## NbMoO4 in Cmmm, No. 65
HSE06 hybrid DFT results
calculated band gap: 0.7 eV

## Ga2AlN3 in Cmc2_1, No. 36
HSE06 hybrid DFT results
calculated band gap: 4.0 eV
experimental value: Ga2AlN3 (alloy, P63mc): band gap = 4.09 eV (film, photoluminescence peak)

## NaAcS2 in I4_1/amd, No. 141
HSE06 hybrid DFT results
calculated band gap: 3.5 eV

## BaCdOSe in Cmcm
r2SCAN meta-GGA results
calculated band gap: 1.7 eV

## Be2SiO4 in R-3, No. 148
HSE06 hybrid DFT results
calculated band gap: 7.9 eV
experimental value: band gap = 8.5 eV (single crystal, 300 K, estimate from VUV reflection and luminescence excitation spectra)

## LuNiGa in Pnma, No. 62
r2SCAN meta-GGA results
calculated band gap: 0.0 eV

## SiAsS in Pnna, No. 52
G0W0 with spin-orbit coupling results
calculated band gap: 3.3 eV